Q: What does PBEsol0 give for a neutral oxygen vacancy defect (Vac$_\text{O}$) (site 6 of 8) in monoclinic MgGeNb$_2$O$_8$ [Cm, No. 8] (supercell size: 36 atoms)?
A: The computed widest gap near the Fermi level is 3.764 eV and the computed gap between filled and empty levels is 3.764 eV.

Task: estimate the HSE06 result for hexagonal LiO [P6$_3$/mmc, No. 194].
Answer: computed widest gap near the Fermi level 4.452 eV and computed gap between filled and empty levels 4.452 eV
Measurements on it find an optical gap of 3.0 eV (powder, 295 K, UV/Vis diffuse reflectance).

Task: estimate the B3PW91 result for tetragonal ZnCdMg$_2$Te$_4$ [I-42m, No. 121].
Answer: computed widest gap near the Fermi level 2.672 eV and computed gap between filled and empty levels 2.672 eV

Q: What does HSE06 give for AgGaTe2 [I-42d]?
A: The computed widest gap near the Fermi level is 1.186 eV and the computed gap between filled and empty levels is 1.186 eV.
As measured, it has a band gap of 1.32 eV (chalcopyrite, direct).

Task: estimate the GW (G0W0@r2SCAN) result for tetragonal GaCuMg$_2$S$_4$ [I-42m, No. 121].
Answer: computed widest gap near the Fermi level 2.701 eV and computed gap between filled and empty levels 2.701 eV

Q: What does HSE06 give for zirconium at the copper position (Zr$_\text{Cu}$) in ilmenite-type VCuO$_3$ [R-3, No. 148] (substituted fraction x = 1/8)?
A: The computed widest gap near the Fermi level is 0.940 eV, the computed gap between filled and empty levels is 0.940 eV, the net spin moment of the cell is 3 μB and the largest spin moment on one atom is 1.004 μB.

Task: estimate the r2SCAN+D3(BJ) result for a neutral phosphorus antisite on the indium site (P$_\text{In}$) (next to 1 N) in orthorhombic In$_4$NP$_3$ [Pmm2, No. 25] (supercell size: 32 atoms).
Answer: computed widest gap near the Fermi level 0.301 eV and computed gap between filled and empty levels 0.301 eV

Task: estimate the HSE06 result for titanium at the hafnium position (Ti$_\text{Hf}$) (14-fold site) in Ti2Ni-type PtHf$_2$ (substituted fraction x = 1/16).
Answer: computed widest gap near the Fermi level 0.353 eV and computed gap between filled and empty levels 0.353 eV